K2NaGaP2 (Ibam): theory against experiment

Volume: calculated: r²SCAN 25.36 Å³/atom; HSE06 25.55 Å³/atom; r2SCAN+rVV10 24.9 Å³/atom; vdW-DF3-opt2 24.96 Å³/atom; PET-OMAD-S (machine-learned potential) 25.01 Å³/atom; PBE+D4 25.27 Å³/atom; rev-vdW-DF2 25.21 Å³/atom; PBE 26.08 Å³/atom | expt.: 25.56 Å³/atom (diffraction)
Density: calculated: r²SCAN 2.54 g/cm³; rev-vdW-DF2 2.56 g/cm³; r2SCAN+rVV10 2.59 g/cm³; PBE 2.47 g/cm³; vdW-DF3-opt2 2.58 g/cm³; HSE06 2.52 g/cm³ | expt.: 2.521 g/cm³ (orthorhombic, X-ray density)